Calculated properties

hexagonal Na3P in P63/mmc by HSE06 hybrid DFT -> heat of formation -0.39 eV atom⁻¹; vs measured: formation enthalpy -32 kcal/mol (Na3As type)
PtI2 in Im-3m by HSE06 hybrid DFT -> calculated E_g^dir 0.82 eV
NiB in P6₃/mmc by DFT (PBE) -> heat of formation -0.11 eV atom⁻¹; vs measured: NiB (orthorhombic, Cmcm): formation enthalpy -46.4 kJ/mol (298 K)
tavorite-type LiFePO₄F by r²SCAN+U -> largest atomic magnetic moment 4.06 μB, saturation magnetic polarisation J_s 0.00 T, lowest energy among non-FM spin configurations, referenced to FM -38 meV per magnetic atom
Nd2MgSiO6 in P21/c by DFT (PBE) -> bulk modulus 150 GPa
Cs2Li2TiO4 in P-1 by r2SCAN meta-GGA -> crystallographic density D_x 4.23 g/cm3, energy above the convex hull of competing phases -14 meV/atom, atomisation energy per atom 4.71 eV atom⁻¹
Sn₂AcBr₇ in P2₁ by r²SCAN+rVV10 -> calculated E_g^dir 2.96 eV
Ni₂Li₂TeO₆ in C2/m by r²SCAN+U -> largest atomic magnetic moment 1.68 μB, saturation magnetic polarisation J_s 0.00 T, lowest energy among non-FM spin configurations, referenced to FM -5 meV per magnetic atom
Sr2LaGaO5 in Fmmm by r2SCAN meta-GGA -> magnetic moment per atom 0.00 μ_B/atom
FeSr₂O₃I in I4mm by r²SCAN+U+rVV10 -> crystallographic density D_x 4.96 g/cm3, energy above the convex hull of competing phases 51 meV/atom
TlMoCl3 in P21/m by r²SCAN+U+rVV10 -> volume per atom 27.5 Å³ per atom
ZnNa₅SiP in P6̄m2 by LAK -> energy above the convex hull of competing phases 66 meV/atom
VMn₂SbO₆ in R3̄ by r²SCAN+U -> volume per atom 11.8 Å³ per atom
Mg5Hg3 in P63/mcm by r2SCAN meta-GGA -> heat of formation -0.23 eV atom⁻¹; vs measured: formation enthalpy -217 kJ/mol for Mg5Hg3 (298 K, Knudsen effusion mass spectrometry)
Ni₂K₃O₄ in Cmcm by r2SCAN meta-GGA -> crystallographic density D_x 3.47 g/cm3, energy above the convex hull of competing phases -21 meV/atom, atomisation energy per atom 3.98 eV atom⁻¹, electronic density of states at the Fermi level N(E_F) 0.45 per eV per atom
SrCaO₄ in I4̄2d by HSE06 hybrid DFT -> heat of formation -1.92 eV atom⁻¹
AgNi3O2F6 in P-3m1 by r2SCAN meta-GGA -> crystallographic density D_x 4.71 g/cm3, energy above the convex hull of competing phases 116 meV/atom, atomisation energy per atom 3.93 eV atom⁻¹, electronic density of states at the Fermi level N(E_F) 0.07 per eV per atom
RhAu₂ZnO₄ in P2/m, compare: mixture by RPBE -> volume calculated with the RPBE functional 13.34 Å³ per atom, formation energy computed using the RPBE functional -0.533 eV atom⁻¹
Lu2HgF8 in C2/m by r2SCAN meta-GGA -> heat of formation -3.58 eV atom⁻¹
Fe9Ge3O16 in Pm by r2SCAN meta-GGA -> heat of formation -1.59 eV atom⁻¹
RbBiTi2O6 in Imm2 by r²SCAN+rVV10 -> magnetic moment per atom 0.00 μ_B/atom
Ba₂Na₂OTe₂ in P4/nmm by r²SCAN+rVV10 -> volume per atom 31.3 Å³ per atom
GaLi₅O₄ in Pmmn by r2SCAN meta-GGA -> crystallographic density D_x 2.94 g/cm3, energy above the convex hull of competing phases 11 meV/atom, atomisation energy per atom 4.30 eV atom⁻¹
Fe₂ZnRb₂S₄ in P4₂/nnm by r2SCAN meta-GGA -> max. AM spin splitting 0.22 eV, average AM spin splitting 0.084 eV, altermagnetic (AM) stabilisation energy ΔE = min(E_non-AM) − min(E_AM) 0.2 meV per magnetic atom
Zn₄Pd₄La₃ in Immm by r2SCAN meta-GGA -> volume per atom 20.5 Å³ per atom
IrInFeO₆ in P3 by r²SCAN+U -> crystallographic density D_x 7.48 g/cm3, energy above the convex hull of competing phases 97 meV/atom
ZrSr₂GeO₆ in R32 by HSE06 hybrid DFT -> calculated E_g 4.45 eV
MoTeS in P2₁/m, species: Te, start: crystal by r²SCAN+D4 -> relative mass loss Δm/m_0 for the first Te removal step 16.6 %
PbCdSe₂O₈ in P321 by r2SCAN meta-GGA -> calculated E_g^dir 3.96 eV
ZnS2O7 in P21, gap: HSE06, wavelength: 589, thickness: 500 by r²SCAN with independent particles and HSE06's gap, where absorption reaches 1 per μm (remark: 0.94 eV above the gap) -> E(α = 1 μm⁻¹) 7.97 eV
Fe₂BaSe₄ in I4/m by r²SCAN+rVV10 -> largest atomic magnetic moment 3.23 μB, saturation magnetic polarisation J_s 0.00 T; vs measured: ordered moment 2.09 μB (for Fe, 2 K, neutron powder diffraction)
SnIrGd in P6̄2m by DFT (PBE) -> largest atomic magnetic moment 6.96 μB, saturation magnetic polarisation J_s 0.00 T, magnitude of the spin polarization at the Fermi level 0.0 %, lowest energy among non-FM spin configurations, referenced to FM -4 meV per magnetic atom